Calculated properties

K2BiSbS2Te2 (space group Pm), 1 + 1 superlattice
functional: MACE-MPA-0 (machine-learned potential)
elastic Debye temperature: 169.7 K

ordered Zr0.5Ti0.5MoMgC (space group P3m1), 1 + 1 superlattice
functional: GGA-PBEsol
energy of formation: -0.28 eV per atom

Bi2SrHg4 (space group R-3m)
functional: r²SCAN
density of states within about 0.4 eV of the Fermi level: 0.327 states/eV per atom

AlGa (space group C2/m), 2 + 2 superlattice
functional: r²SCAN+D3(BJ)
calculated band gap: 0.00 eV

Cu3Pd (space group I4/mmm)
functional: MACE-MPA-0 (machine-learned potential)
energy of formation: -0.10 eV per atom

ordered TiSe0.5S0.5 (space group P-3m1), 4 + 4 superlattice
functional: r²SCAN
volume: 16.0 Å³ per atom

ordered Ba0.5Sr0.5S3 (space group Pc), 2 + 2 superlattice
functional: HSE
remark: doubtful: the cells may differ in a second way, such as a distortion that only some of them made, so their differences needn't come from the stated change
calculated band gap: 2.30 eV

Fe3MnZr2Hf2 (space group P4/mmm), 4 + 4 superlattice
functional: GGA-PBEsol
calculated band gap: 0.00 eV

RuK2I6 (space group Fm-3m)
functional: GGA-PBEsol
net moment: 0.22 μB per atom

Ir2VTa (space group P4/mmm), 1 + 1 superlattice
functional: PET-OMat-S (machine-learned potential)
volume: 15.0 Å³ per atom

WSTe, sheet
functional: r²SCAN+D3(BJ)
remark: doubtful
ionization potential: 4.42 eV

ordered Sr0.5Ca0.5Pt2Sb2 (space group P4/nmm), 2 + 2 superlattice
functional: GGA-PBEsol
energy of formation: -0.74 eV per atom

ordered Hf0.5Ti0.5S2 (space group P-3m1), 2 + 2 superlattice
functional: HSE06+D3
hole mass (harmonic mean over directions): 0.291 m_e

AlScCu2O4 (space group R-3m), 1 + 1 superlattice
functional: BLYP
remark: doubtful
hole mass (harmonic mean over directions): 2.420 m_e

InPtCoMg (space group P4/mmm), 2 + 2 superlattice
functional: WC
remark: doubtful: it includes the strain energy of another functional's geometry
energy of formation: -0.25 eV per atom

rutile germanium dioxide (space group P4_2/mnm)
functional: HSE
transverse speed of sound in a polycrystal: 4.925 km/s
elastic Debye temperature: 775.0 K
lab value: transverse speed of sound 4.9 km/s (rutile, 298 K), Debye temperature 870 K (tetragonal)

fergusonite LuNbO4 (space group C2/c)
functional: DD-RSH-CAM
calculated band gap: 6.39 eV

ordered CuAl0.5Ga0.5O2 (space group P2/c), 2 + 2 superlattice
functional: AM05
calculated band gap: 1.49 eV
lab value: CuAl0.5Ga0.5O2 (alloy, R-3m): band gap 2.84 eV (optical absorption)

RhAlK2SeS3 (space group Cm), 2 + 2 superlattice
functional: HSE
hole mass (harmonic mean over directions): 0.732 m_e

YNiCuZn (space group R3m)
functional: GGA-PBEsol
energy of formation: -0.31 eV per atom

ordered MgCd2Al0.5Ga0.5 (space group Amm2), 1 + 1 superlattice
functional: PET-OMAD-S (machine-learned potential)
shear modulus (Hill average): 10.12 GPa
Young's modulus (Hill average): 28.54 GPa
highest zone-centre vibration of the computed cell: 255.0 cm⁻¹
Poisson's ratio (Hill average): 0.411
longitudinal speed of sound in a polycrystal: 3.297 km/s
transverse speed of sound in a polycrystal: 1.282 km/s

NiCoWMo (space group P4/nmm), 1 + 1 superlattice
functional: SevenNet-l3i5 (machine-learned potential)
energy of formation: 0.06 eV per atom

Ni4AlGaSi2Ge4 (space group P1), 1 + 1 superlattice
functional: DFT-LDA
density of states within about 0.4 eV of the Fermi level: 0.258 states/eV per atom

Al4IrCu (space group Pmmn), 2 + 2 superlattice
functional: r²SCAN
energy of formation: -0.50 eV per atom